* B2 ScRu, +3% biaxial strain in the (111) plane, other dimensions held: PET-OMAD-S (machine-learned potential) (remark: without LO-TO splitting) highest-frequency Γ mode without LO–TO splitting 202 cm⁻¹
* BiIn2GaO6 [R3]: DFT-PBEsol calculated smallest valence-to-conduction band gap at the same k-point 2.302 eV
* VCoSi [F-43m]: AM05 conduction-band effective mass 0.33 m_0
* BiAlSb2 [P-4m2]: DFT-PBE cell volume per atom 37 Å³ per atom
* AlCu [P2_1/m]: DFT-PBEsol shortest Al nearest-neighbour distance 2.497 Å, longest Al bond length in the first coordination shell 2.947 Å
* Ta2NbV3N6 [P-6], +2% biaxial strain in the (0001) plane: DFT-PBEsol elastic strain energy 16.84 meV/atom, average of the two in-plane principal stresses (tension taken as positive) 12.98 GPa
* NaBiHf2O6 [P4/mmm]: DFT-HSE06 calculated smallest valence-to-conduction band gap at the same k-point 4.055 eV
* Y2ScInN4 [P2/m], -0.5% biaxial strain in the (010) plane: MACE-MPA-0+D3(BJ) (machine-learned potential) lowest q = 0 optical phonon frequency ν_opt (minus sign if imaginary) 112.8 cm⁻¹
* Pd2PtNi5 [Cmmm]: WC calculated bandgap energy 0.0 eV
* tetragonal PbTiO3 [P4mm]: PET-MAD-S 1.6 (machine-learned potential) (remark: doubtful: it relaxed to a cell whose proportions differ from the given one's by over 8%) lowest q = 0 optical phonon frequency ν_opt (minus sign if imaginary) 94.47 cm⁻¹
* Sr3AsSb [Pm-3m], at 1 GPa: DFT-PBEsol (remark: doubtful: the gap is so narrow that the bands may be inverted) conduction-band effective mass 0.03 m_0
* AgBiF4 [R-3m]: DFT (LDA) K_0 84 GPa
* Hg5S3Se2 [R3m]: MACE-MPA-0+D3(BJ) (machine-learned potential) cell volume per atom 27 Å³ per atom
* WMo2VSO7 [Cm]: DFT (LDA) (remark: doubtful) density of states N(E) averaged over approximately E_F ± 0.4 eV 0.198 states/eV per atom
* wurtzite AlSb [P63mc]: DFT-r2SCAN K_0 56 GPa [experiment: AlSb (F-43m): bulk modulus 56 GPa]
* GeZnSi2O6 [R3]: SevenNet-l3i5 (machine-learned potential) (remark: doubtful: it relaxed to a cell whose proportions differ from the given one's by over 8%) cell volume per atom 15 Å³ per atom
* AgCuS [P4/nmm], at 4 GPa: SevenNet-0 (machine-learned potential) cell volume per atom 16 Å³ per atom [experiment: AgCuS (Pmc21) at ambient pressure: volume 17.58 Å³/atom (13 K, diffraction)]
* Ga6Al2SbAs7 [P3m1]: DFT-PBEsol formation energy per atom -0.3 eV/atom
* ZrHfS4 [P-4m2]: DFT-PBEsol formation energy per atom -1.4 eV/atom
* In4PN3 [P-43m]: MACE-MPA-0+D3(BJ) (machine-learned potential) formation energy per atom 0.0 eV/atom
* W2CoNi [P4/mmm], on the lattice of Fe2CoNi: DFT-PBE density of states N(E) averaged over approximately E_F ± 0.2 eV 1.164 states/eV per atom
* HfPdSiP [P4/nmm]: DFT-PBEsol formation energy per atom -0.8 eV/atom
* SrAgNiAs2 [I-4m2], -1% biaxial strain in the (001) plane: DFT-PBEsol lowest q = 0 optical phonon frequency ν_opt (minus sign if imaginary) 43.42 cm⁻¹
* RuCo [Pm-3m]: DFT-r2SCAN (remark: doubtful: it includes the strain energy of another functional's geometry) formation energy per atom 0.3 eV/atom